B2NP (R3m) was studied in DFT (LDA) (remark: doubtful: it includes the strain energy of another functional's geometry), where its formation energy from the elements equals -0.45 eV/atom.

SrCaCr2Bi4 intermetallic (P4mm) was studied in SevenNet-0 (machine-learned potential) (remark: not the ground state), where its bulk modulus B0 equals 32 GPa.

Within MACE-MPA-0 (machine-learned potential), the cobalt nickel silicide Co3NiSi8 (R-3m) ((0001) in-plane biaxial strain of -2%) is found to have a volume of 12.7 A^3/atom.

CdMgSSe (P3m1) was studied in DFT-PBE, where its lowest ω_opt(Γ) (< 0 if imaginary) equals 49.99 cm⁻¹, its average high-frequency dielectric constant equals 5.297 and its polarization-averaged long-wavelength refractive index equals 2.301.

Experimentally, MgO (Fm-3m) has a volume of 9.35 Å³/atom (300 K, diffraction). the magnesium oxide MgO (P42/mnm) was studied in DFT-PBEsol, where its volume equals 12.4 A^3/atom.

the titanium chromium molybdenum nitride TiCrMoN3 (P3m1) (at a pressure of 6 GPa) was studied in DFT-PBEsol, where its volume equals 9.0 A^3/atom.

the tantalum niobium vanadium nitride Ta3Nb2VN6 (Pm) was studied in DFT-PBE, where its volume equals 10.6 A^3/atom.

As measured, PdFe (CuAuI type, P4/mmm) has an ordered moment of 2.85 μB (for Fe). PdFe intermetallic (Pm-3m) was studied in DFT-PBEsol (remark: not the ground state), where its highest spin moment of any atom equals 3.037 μB.

Within DFT-PBEsol, ZrTiCu2 (P4mm) (+1% biaxial strain in the (001) plane, other dimensions held) is found to have an avg. NN distance rNN of 2.683 angstrom, a shortest Cu nearest-neighbour distance of 2.602 angstrom and a maximum distance from Cu to its first-shell neighbors of 3.232 angstrom.

Within DFT-r2SCAN, AsCd2PSr (P4mm) is found to have a volume of 28.0 A^3/atom.

Within DFT-PBEsol, YSc3AlN5 (I4mm) is found to have a density of 4.665 g/cm³, an avg. NN distance rNN of 2.121 angstrom, a lattice parameter along the a axis of 3.209 angstrom, a lattice constant c of 22.18 angstrom and an average nearest-neighbor distance at the 6-coordinate Al site of 2.185 angstrom.

Within DFT (LDA), SrAl4 intermetallic (I4/mmm) is found to have a volume of 21.2 A^3/atom.

Within GW (G₀W₀@PBE), the indium gallium aluminum sulfide InGa2AlS6 (R3) is found to have a calculated smallest valence-to-conduction band gap at the same k-point of 2.273 eV.

Within DFT-r2SCAN, the cadmium telluride CdTe (+0.5% axial strain in the [001] direction) is found to have a strain energy Es of 0.057 meV atom⁻¹ and an applied uniaxial stress (σ > 0 for tension) of 0.121 GPa.

Within PBE+D2, MnCo7 intermetallic (Cmm2) (+3% axial strain in the [100] direction) is found to have a DOS near EF (about ±0.2 eV) of 1.187 states/eV per atom, a spin polarization near the Fermi level of -43.34 % and a highest spin moment of any atom of 2.625 μB.

In the lab, unstrained Sc2O3 (Ia-3) shows a volume of 11.80 Å³/atom (diffraction). Within rigid-ion Morse (force field), the scandium oxide Sc2O3 (P-3m1) (+2.4% axial strain in the [11-20] direction) (remark: doubtful: it relaxed to a cell whose proportions differ from the given one's by over 8%) is found to have a volume of 11.9 A^3/atom.